Computed values

compound; symmetry; system; functional; average volume per atom [Å³/atom]; expt.
CuZn₃O₃; Pm, #6; -; r2SCAN meta-GGA; 12; -
Co4Si3; P21; -; r2SCAN meta-GGA; 11; -
ScMgNi₅; R-3m, #166; -; r2SCAN meta-GGA; 13; -
YRhZnSi; Pnma, #62; without spin polarization; r2SCAN meta-GGA; 17; -
YPd₃Bi₃; P6₃/mmc, #194; -; r2SCAN+rVV10; 23; -
CoTa₂O₆; Pbcn, #60; -; r2SCAN+U; 11; CoTa2O6 (P42/mnm): volume 11.43 Å³/atom (diffraction)
ordered Sc₀.₂₅Ga₀.₇₅N; Pmc2₁, #26; -; r2SCAN meta-GGA; 12; -
Ta₃Ir₃Bi₂; Cm, #8; -; r2SCAN+rVV10; 21; -
V₂CuSn; I4/mcm, #140; -; r2SCAN meta-GGA; 16; -
Fe4Al4Si; P4/m; -; r2SCAN meta-GGA; 13; -
Ca₂RuIn; R-3m, #166; -; r2SCAN meta-GGA; 27; -
WNi; I4₁/amd, #141; -; r2SCAN meta-GGA; 13; -
MnB; Cmcm, #63; -; r2SCAN meta-GGA; 8; MnB (Pnma): volume 8.59 Å³/atom (300 K, diffraction)
FeInHf₂O₆; Pc, #7; -; r2SCAN+U; 13; -
Sm2MoMn3Ge4; P-4m2; -; r2SCAN meta-GGA; 19; -
Ta₄Fe₄Ru₄Al₃Sn; P-43m, #215; -; r2SCAN meta-GGA; 14; -
Sr₅GeP₂; C2/c, #15; -; HSE06 hybrid DFT; 32; -
Sn2GeSi; P21/m; -; r2SCAN meta-GGA; 29; -
ordered Mg₀.₂₅Hg₀.₇₅O; C2/m, #12; -; r2SCAN+rVV10; 14; -
SrMo6Se6; P-3; -; r2SCAN+rVV10; 23; -
NaCl-type SnSb; -; -; r2SCAN+rVV10; 28; volume 28.79 Å³/atom (diffraction)
SrBiNbO₅; P2₁/c, #14; -; r2SCAN+rVV10; 16; -
GaNbO3; P21/c; -; r2SCAN meta-GGA; 12; -
BiMnSiO₅; C2/c, #15; -; HSE06 hybrid DFT; 12; -